crystal	symmetry	system	functional	remark	result	observed
In5AlN6	P31m	-	vdW-DF-cx	doubtful: the gap is so narrow that the bands may be inverted	electron effective mass 0.04 m_e	-
AuSbSe2	P3m1	-	DFT (PBEsol)	-	volume 28.5 Å³/atom	-
CoNiSi4	R-3m	under biaxial strain of -2% in the (10-10) plane	DFT (PBEsol)	-	lattice constant a 3.798 Å; lattice constant c 36.33 Å; density 5.146 g/cm³; mean distance to the nearest neighbour 2.257 Å; shortest distance from Co to its first shell of neighbours 2.216 Å; longest distance from Co to its first shell of neighbours 2.324 Å	-
CuSe	P63mc	-	PET-OMAD-S (machine-learned potential)	doubtful: it includes the strain energy of another functional's geometry	energy relative to the P63/mmc structure 18.40 meV/atom	-
α-MgLiN	F-43m	-	DFT (PBE)	-	calculated band gap 2.29 eV	MgLiN (alloy, Fm-3m): band gap = 3.3 eV
ordered Hf0.5Ti0.5O2	Pc	-	PET-OMat-S (machine-learned potential)	without LO-TO splitting	highest zone-center phonon 758 cm-1	-
HfPtSe4	C2/m	(100) in-plane biaxial strain of +2%, no out-of-plane cell relaxation	r2SCAN+rVV10	-	energy relative to the unstrained cell 7.738 meV/atom; mean in-plane stress, positive in tension 2.584 GPa	-
ordered ZnSn0.5Ge0.5O3	R3	-	rigid-ion Morse (force field)	-	lowest optical phonon at the zone centre (negative if imaginary) 133.4 cm⁻¹	-
Tl2LiInCl6	P-3m1	-1% uniaxial strain along [0001]	DFT (PBEsol)	-	calculated band gap 3.37 eV	-
GaBNP	P3m1	-	rev-vdW-DF2	-	density of states within about 0.2 eV of the Fermi level 0.230 states/eV per atom	-
zinc-blende InN	-	under biaxial strain of -3% in the (001) plane	DFT (PBE)	-	volume 15.7 Å³/atom	unstrained InN (P63mc): volume = 15.39 Å³/atom (diffraction)
chalcopyrite ZnSnP2	I-42d	-	hybrid DFT (HSE06)	-	calculated band gap 1.76 eV	band gap = 1.45 eV (chalcopyrite)
Au2CuSn	P21/m	-	DFT (PBE)	-	density of states within about 0.2 eV of the Fermi level 0.283 states/eV per atom	-
β-Y2Si2O7	C2/m	under biaxial strain of -1.6% in the (100) plane	DFT (PBE)	-	calculated band gap 4.83 eV	-
In4Al2B2Sb3As5	Amm2	+1.12% [100]/[010] shear strain	DFT (PBEsol)	-	energy relative to the unstrained cell 0.197 meV/atom; shear stress 0.221 GPa	-
rhombohedral GeTe	-	under biaxial strain of -0.5% in the (11-20) plane	DFT (PBE)	-	lowest optical phonon at the zone centre (negative if imaginary) 92.92 cm⁻¹	-
2H-WSe2	P63/mmc	under biaxial strain of +0.5% in the (0001) plane	GW (G0W0@PBE)	doubtful	calculated band gap 1.24 eV	unstrained WSe2 (2H, P63/mmc): band gap = 1.2 eV (bulk, indirect)
zinc-blende Si0.5Sn0.5	-	-	PET-MAD-S 1.6 (machine-learned potential)	-	transverse speed of sound in a polycrystal 2.483 km/s; elastic Debye temperature 273.8 K	-
Ge2NCl	-	two-dimensional crystal	SevenNet-l3i5 (machine-learned potential)	without LO-TO splitting	highest zone-center phonon 556 cm-1	-
ordered Mg0.5Cd0.5Se0.25Te0.75	Amm2	-	hybrid DFT (HSE06)	-	calculated band gap 1.94 eV	-
ZrTi3Si3Ge	Pm	-4.5% biaxial strain in the (001) plane	PET-OMat-S (machine-learned potential)	-	energy relative to the unstrained cell 52.73 meV/atom; mean in-plane stress, positive in tension -12.02 GPa	-
Mo5B2Si (T2)	-	-	DFT (PBEsol)	-	volume 12.4 Å³/atom	volume = 12.46 Å³/atom (diffraction)
TaTiRu2	P4/mmm	+3% [110]/[001] shear strain	MACE-MPA-0 (machine-learned potential)	-	energy relative to the unstrained cell 2.936 meV/atom; shear stress 2.078 GPa	-
Be3CoO4	Amm2	-	PBE+U	not the ground state	largest spin moment on one atom 2.400 μB	-